We ran DFT-PBE on NaSb in P4/mmm and found that its lowest Γ-point phonon frequency excluding acoustic modes (imaginary reported as negative) is 120.3 cm⁻¹.

When MgAg5Cd4 in P4/mmm (-1% biaxial strain in the (110) plane) is calculated with DFT-r2SCAN, the εzz (z normal to the (110) plane) is 0.746 %.

When NiHf2 in Fm-3m is calculated with MACE-MPA-0 (machine-learned potential), the mean atomic volume is 20 Å3/atom. As measured, NiHf2 (I4/mcm) has a volume of 17.95 Å³/atom (diffraction).

We ran B3LYP on Cu3InO2 in P2, no. 3 (+3.6% isotropic strain within the (001) plane) and found that its calculated lowest direct bandgap is 1.052 eV.

We ran DFT-PBEsol on TaWCo6 in P4/mmm (-0.8% biaxial strain in the (001) plane) and found that its calculated Eg is 0.0 eV.

When ordered In0.25Ga0.75Sb in Amm2, no. 38 is calculated with SevenNet-0 (machine-learned potential), the Debye temperature derived from elastic moduli is 172.9 K.

We ran DFT-PBEsol on ordered Hf0.5Ti0.5Se2 in P-4m2, no. 115 (at a pressure of 2 GPa) (remark: doubtful) and found that its electronic density of states near the Fermi level (within about 0.2 eV) is 0.118 states/eV per atom.

When Pb2TiSnO6 in Pmm2 (on the lattice of Ba2TiSnO6) is calculated with DFT-HSE06, the calculated Eg is 3.0 eV.

We ran DFT-PBEsol on Fe2GaRu in Fm-3m, no. 225 and found that its lattice constant a is 5.828 Å, its mass density is 9.481 g cm⁻³ and its mean nearest-neighbour (NN) spacing is 2.523 Å.

We ran DFT-PBE on tantala in Pmmn, no. 59 (uniaxial strain ε = -1.5% along [010]) and found that its mean atomic volume is 14 Å3/atom. Measurements on unstrained Ta2O5 (Pmmm) find a volume of 12.73 Å³/atom (diffraction).

When ordered Na0.5Li0.5BO2 in I-4, no. 82 (at a pressure of 3 GPa) is calculated with DFT-PBE, the volume change is -1.927 %.

When PbCdSSe in R3m (-1.5% biaxial strain in the (0001) plane) is calculated with r2SCAN+rVV10, the directional harmonic mean hole mass ⟨1/mh*⟩⁻¹ is 0.491 m_0, the energy relative to the unstrained structure is 4.105 meV per atom and the average in-plane stress (σxx + σyy)/2 (tensile > 0) is -1.698 GPa.

We ran rSCAN on Tl3SbO3 in R3m and found that its calculated lowest direct bandgap is 2.056 eV.

We ran r2SCAN+rVV10 on GeIrPtSi in Pm, no. 6 (+1% isotropic strain within the (010) plane) and found that its electronic density of states near the Fermi level (within about 0.2 eV) is 0.162 states/eV per atom.

We ran MACE-MPA-0 (machine-learned potential) on CeHg2In3Rh in P-4m2, no. 115 and found that its bulk modulus B is 59 GPa.

When Cl6PbSi in P312, no. 149 is calculated with DFT-r2SCAN (remark: doubtful), the directional harmonic mean hole mass ⟨1/mh*⟩⁻¹ is 2.857 m_0.